Computed values

tantalum silicide TaSi (Cmmm) by DFT-PBE → density ρ 10.96 g cm⁻³, mean NN distance 2.597 Å, lattice constant a 3.567 Å, b-axis length 4.701 Å, c-axis length 3.777 Å, average nearest-neighbor distance at the 12-coordinate Ta site 2.854 Å
CoSrSO (Cmcm) by DFT-PBE (remark: not the ground state) → density ρ 4.669 g cm⁻³, mean NN distance 2.217 Å, lattice constant a 3.824 Å, b-axis length 12.32 Å, c-axis length 5.874 Å, average nearest-neighbor distance at the 10-coordinate Sr site 2.987 Å
ordered Ta0.5Nb0.5C (P-6) by DFT-PBE → density ρ 10.12 g cm⁻³, mean NN distance 2.169 Å, lattice constant a 5.298 Å, c-axis length 6.033 Å, average nearest-neighbor distance at the 5-coordinate C site 2.195 Å
Bi2DyO4Br (P4/mmm) by DFT-PBE → density ρ 8.350 g cm⁻³, mean NN distance 2.433 Å, lattice constant a 3.921 Å, c-axis length 9.370 Å, average nearest-neighbor distance at the 20-coordinate Br site 3.725 Å [measured: a = 3.875, c = 9.15 Å (diffraction)]
magnesium silicide Mg3Si (P6_3/m) by DFT-PBEsol → density ρ 2.093 g cm⁻³, mean NN distance 2.732 Å, lattice constant a 6.453 Å, c-axis length 4.444 Å, average nearest-neighbor distance at the 9-coordinate Si site 2.819 Å
Hg2SeTe (R-3m) by DFT-r2SCAN → density ρ 9.681 g cm⁻³, mean NN distance 2.937 Å, lattice constant a 4.184 Å, c-axis length 20.62 Å, average nearest-neighbor distance at the 6-coordinate Hg site 2.966 Å
WSe3 (P-1) by DFT-PBEsol → density ρ 7.758 g cm⁻³, mean NN distance 2.397 Å, lattice constant a 6.190 Å, b-axis length 6.268 Å, c-axis length 9.340 Å, Se-site bond distance averaged over the first neighbor shell 2.456 Å
niobium zirconium chromium nitride NbZrCrN3 (P3m1) by DFT-PBE → density ρ 7.293 g cm⁻³, mean NN distance 2.163 Å, lattice constant a 3.134 Å, c-axis length 14.89 Å, average nearest-neighbor distance at the 6-coordinate Nb site 2.219 Å
InAlZnO4 (R3m) by DFT-PBEsol → density ρ 5.750 g cm⁻³, mean NN distance 1.946 Å, lattice constant a 3.254 Å, c-axis length 25.62 Å, average nearest-neighbor distance at the 5-coordinate Al site 1.881 Å
tantalum tungsten molybdenum carbide Ta4WMoC6 (P3m1) by DFT-PBE → density ρ 13.61 g cm⁻³, mean NN distance 2.214 Å, lattice constant a 3.140 Å, c-axis length 15.37 Å, average nearest-neighbor distance at the 6-coordinate Mo site 2.210 Å
ordered In0.75Ga0.25Te (P3m1) by PBE+D3(BJ) → density ρ 5.703 g cm⁻³, mean NN distance 2.752 Å, lattice constant a 4.236 Å, c-axis length 17.33 Å, average nearest-neighbor distance at the 3-coordinate Te site 2.810 Å
Nb-Ni-Ga compound NbNi9Ga2 (P4/mmm) by DFT-PBEsol → density ρ 9.345 g cm⁻³, mean NN distance 2.494 Å, lattice constant a 3.576 Å, c-axis length 10.57 Å, average nearest-neighbor distance at the 12-coordinate Ga site 2.507 Å
Mo2NbCN2 (P-6m2) by DFT-PBEsol → density ρ 8.797 g cm⁻³, mean NN distance 2.179 Å, lattice constant a 2.895 Å, c-axis length 8.446 Å, average nearest-neighbor distance at the 6-coordinate Mo site 2.174 Å
InBi (F-43m) by DFT-PBEsol → density ρ 7.080 g cm⁻³, mean NN distance 2.911 Å, lattice constant a 6.722 Å, d_min(Bi–any atom) 2.911 Å
PbAu2PAs (Amm2) by DFT-PBE → density ρ 10.02 g cm⁻³, mean NN distance 2.477 Å, lattice constant a 11.64 Å, b-axis length 3.414 Å, c-axis length 11.79 Å, average nearest-neighbor distance at the 4-coordinate As site 2.405 Å
ordered Cd0.5Zn0.5Se (P3m1) by DFT-PBEsol → density ρ 5.531 g cm⁻³, mean NN distance 2.492 Å, lattice constant a 4.126 Å, c-axis length 6.837 Å, average nearest-neighbor distance at the 4-coordinate Se site 2.542 Å